DFT results

RuGaGe (space group F4̄3m) by DFT-r2SCAN → atomic volume 16.7 Å3/atom
MgCd₂S₂Te (space group P3m1), +3% biaxial strain in the (0001) plane by SevenNet-l3i5 (machine-learned potential) → atomic volume 29.4 Å3/atom
Ga₂NSb (space group Pmc2₁), +2.4% uniaxial strain along [100] by HISS → atomic volume 18.5 Å3/atom
HfNbO₄ (space group I4̄m2), at 16 GPa by DFT-PBEsol → atomic volume 11.9 Å3/atom
WN (space group P63mc) by PET-OMat-S (machine-learned potential) → atomic volume 11.9 Å3/atom; vs lab value: WN (P-6m2): volume 10.23 Å³/atom (diffraction)
Sr3CaO4 (space group Pm-3m), +1% uniaxial strain along [001] by DFT (LDA) → atomic volume 15.6 Å3/atom
chalcopyrite silver aluminium sulfide, +1.2% biaxial strain in the (001) plane by DFT-PBEsol → atomic volume 20.8 Å3/atom; vs lab value: unstrained AgAlS2 (I-42d): volume 20.80 Å³/atom (diffraction)
Ag₂SiTe₃ (space group Cm) by SevenNet-l3i5 (machine-learned potential) → atomic volume 31.1 Å3/atom